iron monoboride (Pnma) (spins parallel) was studied in PBEsol, where its max. atomic spin moment ms equals 1.165 μ_B, its near-Fermi-level density of states (DOS, window half-width ≈ 0.4 eV) equals 0.806 states/eV per atom and its spin polarization P close to the Fermi level equals -67.07 %. As measured, FeB (Pnma) has an ordered moment of 1.1 μB (for Fe, 4 K, magnetisation).
Within LDA, RhCu7 (Fm-3m) is found to have a formation energy from the elements of 0.02 eV/atom.
Within r²SCAN, Ga5N2P2As (Imm2) (+1% uniaxial strain along [010]) is found to have an electron band mass of 0.11 mₑ.
Within PBEsol, Nb3Ni2 (P63/mmc) (+2.25% shear strain between [11-20] and [0001]) is found to have a calculated band gap Eg of 0.00 eV.
CrTiF5 (Immm) was studied in TM (remark: doubtful: the run may have ended in a false, metastable or unconverged electronic or spin state), where its net magnetization equals 0.59 μB/atom. In the lab, CrTiF5 (phase not stated) shows a saturation moment per atom of 0.243 μB (4.2 K).
Within PBEsol, In2Ga2ZnCuO8 (Pm) (+2% uniaxial strain along [010]) is found to have a net magnetization of 0.07 μB/atom.
Within r²SCAN, BaSrPdAg3Ga4 (I212121) (+1.5% uniaxial strain along [001]) is found to have a longest Pd bond length in the first coordination shell of 2.588 Å and an avg. transverse strain εT of -0.654 %.
Within HSE06+D3, C6H3Cl3 (C2/c) (-2.4% biaxial strain in the (001) plane) is found to have a calculated band gap Eg of 4.85 eV.